Simulation summary

Within WC, Pd2AgGa (P4/mmm) is found to have a DOS within ~0.4 eV of E_F of 0.297 states/eV per atom. Within WC, NbMoAs2 (Imm2, no. 44) (1:1 superlattice) is found to have a DOS within ~0.4 eV of E_F of 0.461 states/eV per atom. Within LDA, Sc4Os3Ru3Co2 (R-3m) (1 + 1 superlattice) is found to have a DOS within ~0.4 eV of E_F of 1.090 states/eV per atom, a DOS spin polarization near E_F of -3.15 % and a max. atomic spin moment m_s of 0.122 Bohr magnetons. TiNbIr2SiGe (P-6m2, no. 187) (2:2 superlattice) was studied in PBEsol (remark: doubtful: the cell's symmetry or starting geometry may have kept it from a lower structure), where its DOS within ~0.4 eV of E_F equals 0.521 states/eV per atom. Within mBEEF, AlTe (P63/mmc, no. 194) is found to have a DOS within ~0.4 eV of E_F of 0.307 states/eV per atom. Ti6NiPt (Pm-3, no. 200) (1:1 superlattice) was studied in v2-sregTM, where its DOS within ~0.4 eV of E_F equals 1.262 states/eV per atom. HfZrGe2 (Pmc21) (2 + 2 superlattice) was studied in r²SCAN, where its DOS within ~0.4 eV of E_F equals 0.281 states/eV per atom. Ti2AgAu (Pmm2, no. 25) (3:3 superlattice) was studied in r²SCAN, where its DOS within ~0.4 eV of E_F equals 0.732 states/eV per atom, its DOS spin polarization near E_F equals 14.44 % and its max. atomic spin moment m_s equals 1.127 Bohr magnetons. TaIr5 (C2/m, no. 12) was studied in OFR2, where its DOS within ~0.4 eV of E_F equals 0.840 states/eV per atom. Fe2CoNi (Pmmm, no. 47) was studied in PBEsol (remark: doubtful), where its DOS within ~0.4 eV of E_F equals 1.099 states/eV per atom and its DOS spin polarization near E_F equals -37.81 %. Within PBEsol, MoNi3Cu2Pd2 (Pmm2) (1 + 1 superlattice) is found to have a DOS within ~0.4 eV of E_F of 1.053 states/eV per atom. Within HSE06, Cu10InPb (Pmmm) is found to have a DOS within ~0.4 eV of E_F of 0.217 states/eV per atom. Within HSE06, NbMoW6 (Pmmm) (1 + 1 superlattice) is found to have a DOS within ~0.4 eV of E_F of 0.337 states/eV per atom. Zr6MnInBi (P-6, no. 174) was studied in HSE06, where its DOS within ~0.4 eV of E_F equals 0.755 states/eV per atom. Within MS0, CdSbP (R3m, no. 160) is found to have a DOS within ~0.4 eV of E_F of 0.336 states/eV per atom. In the lab, MnCoGe (P63/mmc) shows an ordered moment of 2.4 μB (hexagonal Ni2In-type, for Mn, NMR). Within PBEsol+SOC, MnCoGe (P63/mmc, no. 194) is found to have a DOS within ~0.4 eV of E_F of 0.793 states/eV per atom, a max. atomic spin moment m_s of 2.493 Bohr magnetons and a maximum absolute local orbital moment of 0.021 Bohr magnetons.